First-principles data

Crystal & Space group & System & Theory & Remark & Result & measured \\
\hline
CrMnPt2Cd2 & Pm & - & DFT-PBE & - & net magnetic moment μ 0.00 μB/atom & - \\
Pb2SnS2Se & I4mm & - & DFT-PBEsol & - & a 4.192 Å; cell parameter along the c axis 17.75 Å; theoretical density 7.203 g/cm3; average nearest-neighbor distance 2.891 Å; shortest center-to-vertex distance in the Se coordination polyhedron 2.964 Å; longest center-to-vertex distance in the Se coordination polyhedron 3.055 Å & - \\
TaAlAs & C2 & - & DFT-PBEsol & - & calculated band-gap energy 0.00 eV & - \\
MnCoNi & P3m1 & (0001) in-plane biaxial strain of +3%, no out-of-plane cell relaxation & DFT (r2SCAN) & doubtful & net magnetic moment μ 1.91 μB/atom & - \\
ZrNbAu2 & Amm2 & - & PET-OMat-S (machine-learned potential) & - & volume 18.8 Å³ per atom & - \\
ZrTiO4 & Pmma & ε_biax = -4.5% in the (001) plane & GW (G₀W₀@PBE) & - & calculated minimum direct energy gap 4.334 eV & unstrained ZrTiO4 (alloy, Pbcn): band gap 3.65 eV (diffuse reflectance at room temperature) \\
Hf3Si5C8 & P-4 & - & PET-OMAD-S (machine-learned potential) & without LO-TO splitting & highest Γ-point phonon frequency 788 cm^-1 & - \\
TlAuO & Cmme & - & DFT-PBEsol & - & theoretical density 10.40 g/cm3; average nearest-neighbor distance 2.162 Å; a 6.706 Å; lattice parameter b 8.916 Å; cell parameter along the c axis 4.458 Å; average of the 2 shortest interatomic distances from the Tl site 2.515 Å & - \\
WTi3Si4 & Pmm2 & at 4 GPa & DFT (r2SCAN) & - & volume 14.4 Å³ per atom & - \\
MoNbCN & R3m & - & vdW-DF & - & calculated band-gap energy 0.00 eV & - \\
MgZn5O6 & Cm & - & MACE-MPA-0 (machine-learned potential) & - & volume 12.4 Å³ per atom & - \\
Na4SSe & P4/mmm & ε_biax = +1% in the (001) plane & DFT (LDA) & - & calculated minimum direct energy gap 2.087 eV & - \\
zinc-blende SiGe & F-43m & +1.5% biaxial strain in the (001) plane & DFT-PBE & - & calculated band-gap energy 0.38 eV & Si0.5Ge0.5 (alloy, amorphous): optical gap 1.45 eV (film, hydrogenated a-Si,Ge:H, about 50 at.% Ge, glow discharge, Tauc plot) \\
HfZrTi2Ge4Si4 & C222 & - & DFT (r2SCAN) & - & a 8.646 Å; lattice parameter b 8.848 Å; cell parameter along the c axis 5.032 Å; theoretical density 6.628 g/cm3; average nearest-neighbor distance 2.628 Å; shortest center-to-vertex distance in the Ti coordination polyhedron 2.654 Å & - \\
body-centered cubic Mo & - & - & DFT-PBEsol & - & bulk modulus B0 282 GPa & bulk modulus 271 GPa \\
Pb2ZrTiO6 & Pmm2 & - & GW (G₀W₀@PBEsol) & - & calculated minimum direct energy gap 3.776 eV & - \\
GaB3P4 & Imm2 & 3 GPa & r2SCAN+rVV10 & - & electronic density of states near the Fermi level (within about 0.2 eV) 0.039 states/eV per atom & - \\
Li2TlSe2 & I4/mmm & - & DFT (r2SCAN) & - & ΔHf -0.85 eV atom⁻¹ & - \\
RbAgO & P4/nmm & - & SevenNet-l3i5+D3(BJ) (machine-learned potential) & doubtful: it relaxed to a cell whose proportions differ from the given one's by over 8% & ΔHf -0.29 eV atom⁻¹ & - \\
Zn2Cd3S4Te & I-4m2 & - & DFT-PBEsol & without LO-TO splitting & highest Γ-point phonon frequency 294 cm^-1 & - \\
Ge9Si & I-4m2 & - & DFT-PBEsol & - & bulk modulus B0 64 GPa & - \\
TaTiSi2 & Cmmm & (010) in-plane biaxial strain of +1.6%, no out-of-plane cell relaxation & DFT (LDA) & - & average nearest-neighbor distance 2.582 Å; shortest center-to-vertex distance in the Si coordination polyhedron 2.564 Å; longest center-to-vertex distance in the Si coordination polyhedron 2.952 Å & - \\
Sn2SSeTe2 & P3m1 & - & rev-vdW-DF2 & - & theoretical density 5.932 g/cm3; average nearest-neighbor distance 2.807 Å; a 3.932 Å; cell parameter along the c axis 12.62 Å; average of the 6 shortest interatomic distances from the Sn site 2.843 Å & - \\
W2S3Se & Pmm2 & +2% uniaxial strain along [001], other dimensions held & PET-OMAD-S+D3(BJ) (machine-learned potential) & - & ΔE vs. the undeformed cell 4.973 meV/atom; σ (uniaxial, tension positive) 4.634 GPa & - \\